Crystal  Symmetry  Method  Remark  Result  expt.
La2GaTe  R-3m  r2SCAN+rVV10  -  K0 54 GPa  -
TbOs2  P63/mmc  DFT (r2SCAN)  -  K0 226 GPa  -
LiBiGe3Te5  Cm  DFT (r2SCAN)  -  mass per unit volume 6.17 g/cm^3; formation energy with respect to competing phases 61 meV per atom; cohesive energy Ec 2.92 eV/atom  -
Ti3TcZn2  P-3m1  DFT (r2SCAN)  -  elastic shear modulus 65 GPa; Young's modulus E 172 GPa  -
Mg2Ag6Ga  P42/mnm  r2SCAN+rVV10  -  volume 16.9 Å³/atom  -
MgPdAl  Imma  DFT (r2SCAN)  -  minimum site-exchange energy of two unlike atoms 0.62 eV  -
Y4ThN5  I4/m  DFT (r2SCAN)  -  heat of formation -1.92 eV/atom  -
Sm4Mg3Al  R-3m  RPBE  -  DFT (RPBE) adsorption energy for H* -0.80 eV  -
afwillite (Ca3Si2O6(OH)2·2H2O)  -  DFT (r2SCAN)  -  heat of formation -2.35 eV/atom  Ca3Si2O7(H2O)3 (phase not stated): formation enthalpy -1143.2 kcal/mol, or -2.3607 eV/atom (single crystal, 298 K)
Ba3Fe3Ge2NbO14  P321  r2SCANh  the magnetic order is undecided  maximum on-site magnetic moment 3.79 Bohr magnetons; saturation magnetization 0.17 T; ferromagnetic stabilization energy relative to the lowest competing magnetic order -21 meV per magnetic atom  -
zinc-blende Ge0.5Si0.5  -  DD-r2SCANH with spin-orbit coupling  -  bandgap difference (lowest direct − fundamental, DD-r2SCANH) 1.53 eV  -
Bi4O7  P-1  DFT (r2SCAN)  -  theoretical direct gap Eg^dir 1.66 eV  band gap 1.89 eV (optical gap quoted from earlier work)